Calculated properties

1. Al2Ba3GaIr3Sr3 (Cm, #8): hybrid DFT (HSE06) V/N 35.1 Å^3/atom
2. strontium titanium trioxide (R3m, #160): rigid-ion Morse (force field) (remark: doubtful) V/N 12.1 Å^3/atom; vs experiment: SrTiO3 (Pm-3m): volume 11.91 Å³/atom (diffraction)
3. Pb3S3SeSn (R3m, #160): DFT (r2SCAN) V/N 26.8 Å^3/atom
4. Al2As3B (Imm2, #44): PET-OMAD-S (machine-learned potential) V/N 19.5 Å^3/atom
5. Sr2IrCd2 (C2/m): HSE12s V/N 29.1 Å^3/atom
6. Cu4MnTe4 (I-42m, #121): DFT (PBEsol) V/N 22.4 Å^3/atom
7. BaPdSn3 (I4mm, #107): DFT (PBEsol) V/N 26.4 Å^3/atom
8. Ag12CuZn2 (Immm, #71): DFT (PBEsol) V/N 16.0 Å^3/atom
9. O6PdPtSr (P312, #149): SevenNet-0 (machine-learned potential) V/N 14.5 Å^3/atom
10. BiInPd4Sb2 (Imm2, #44): PET-MAD-S 1.6 (machine-learned potential) V/N 21.0 Å^3/atom
11. IrSiSr (P4/nmm, #129): DFT (PBEsol) V/N 23.1 Å^3/atom
12. GeNi3Sc2Sn (Pm, #6): DFT (PBEsol) V/N 15.5 Å^3/atom
13. Al2Co3Ir2Ni (Pmmm, #47): DFT (PBEsol) V/N 12.1 Å^3/atom
14. Mo2Ta3W (Cmmm, #65): EAM (force field) V/N 16.7 Å^3/atom
15. Ag8In (I4/mmm): DFT (PBEsol) V/N 17.1 Å^3/atom
16. GaNi2Sc2Si (C2/m, #12): DFT (r2SCAN) V/N 14.5 Å^3/atom